Simulation summary

We ran SevenNet-0 (machine-learned potential) on Ti6Al2O in #164 and found that its E_f is -0.83 eV atom⁻¹.
We ran LDA on ordered Cd0.5Hg0.5S in #115 (remark: doubtful: it includes the strain energy of another functional's geometry) and found that its E_f is -0.46 eV atom⁻¹.
We ran PET-OMat-S (machine-learned potential) on Co2PdNi2 in I4/mmm and found that its E_f is 0.04 eV atom⁻¹.
We ran PBEsol on AgTlS2 in I-42d and found that its E_f is -0.15 eV atom⁻¹.
We ran r2SCAN on Ag4Cu in P4/mmm and found that its E_f is 0.05 eV atom⁻¹.
When Hf3TaSe4Te4 in #8 is calculated with r2SCAN+D3(BJ), the E_f is -1.09 eV atom⁻¹.
When K2HgSnTe4 in #121 is calculated with MACE-MPA-0 (machine-learned potential), the E_f is -0.59 eV atom⁻¹.
We ran SCAN+rVV10 on CrPt12Pd3 in #123 (remark: doubtful: it includes the strain energy of another functional's geometry) and found that its E_f is -0.13 eV atom⁻¹.
When ordered Sr2Mg0.5Zn0.5Sb1.5As0.5 in #8 is calculated with r2SCAN, the E_f is -1.10 eV atom⁻¹.
We ran rev-vdW-DF2 on NiCu2Al in #139 (remark: doubtful: it includes the strain energy of another functional's geometry) and found that its E_f is -0.27 eV atom⁻¹.
When Zr6SiSb2 in #189 is calculated with r2SCAN+SOC (remark: doubtful: it includes the strain energy of another functional's geometry), the E_f is -0.82 eV atom⁻¹.
As measured, Bi2S3 (Pnma) has a formation enthalpy of -143.1 kJ/mol (298 K, tabulated standard enthalpy of formation). We ran BLYP+D3(BJ) on Bi2S3 in P31c (remark: doubtful: it includes the strain energy of another functional's geometry) and found that its E_f is -0.53 eV atom⁻¹.
We ran PET-MAD-S 1.6 (machine-learned potential) on BeCdGe2As4 in #82 and found that its E_f is -0.16 eV atom⁻¹.
We ran mBEEF on Zr4Co3NiGe4 in #121 (remark: doubtful: it includes the strain energy of another functional's geometry) and found that its E_f is -0.78 eV atom⁻¹.
We ran HSE06 on Au3AgSn2 in Cmcm (remark: doubtful: it includes the strain energy of another functional's geometry) and found that its E_f is -0.05 eV atom⁻¹.
We ran rev-vdW-DF2 on ordered P2Se2.75S0.25 in #1 (remark: doubtful: it relaxed to a cell whose proportions differ from the given one's by over 8%) and found that its E_f is -0.05 eV atom⁻¹.